Computed values

r2SCAN+rVV10 gives TiO2 (P42/nmc) a volume per atom of 9.7 Å³/atom. Experiment gives TiO2 (P42/mnm) a volume of 10.39 Å³/atom (diffraction).
DFT-r2SCAN gives HfNi6Sb (Fm-3m) a volume per atom of 12.5 Å³/atom.
DFT-r2SCAN gives NdRhSb (Pnma) a volume per atom of 22.6 Å³/atom.
DFT-r2SCAN gives CuTi3PS4 (P2/m) a volume per atom of 16.7 Å³/atom.
DFT-r2SCAN gives PbPd4 (I4/m) a volume per atom of 16.4 Å³/atom.
DFT-r2SCAN predicts that schreibersite-type FeNi2P has a volume per atom of 11.0 Å³/atom.
DFT-PBE gives KPt2 (P6/mmm) a volume per atom of 27.6 Å³/atom.
DFT-r2SCAN predicts that Os2Al2Si (I4/mmm) has a volume per atom of 13.3 Å³/atom.